Crystal, Symmetry, Theory, Remark, Magnetic moment [μB/atom], measured
Ba10Ge7O3, P-6m2, r2SCAN+rVV10, -, 0.0, -
AlGeSe, "R-3m, rhombohedral", r²SCAN, -, 0.0, -
Rb3RhF6, Fm-3m, r2SCAN+rVV10, -, 0.0, -
Hf2Se, Pnnm, r²SCAN, -, 0.0, -
Sn2GdLi, "Cmcm, orthorhombic", r²SCAN, -, 0.0, -
Sn6Co3V3Er, "P6mm, hexagonal", r²SCAN, 4f moments left out; the magnetic order is undecided, 0.0, -
BeZnSi2P4, I-4, r²SCAN, -, 0.0, -
SnGaAu, "P4/nmm, tetragonal", r²SCAN, -, 0.0, -
alpha-PbO2-type GeO2, "Pbcn, orthorhombic", r2SCAN+rVV10, -, 0.0, -
SrAcCrO4, I4mm, r²SCAN, -, 0.0, -
scheelite-type PrAsO4, -, r²SCAN, 4f moments left out, 0.0, -
MnFeCoAl, F-43m, r²SCAN, -, 0.7, "saturation moment per atom 0.775 μB (5 K, SQUID magnetometry)"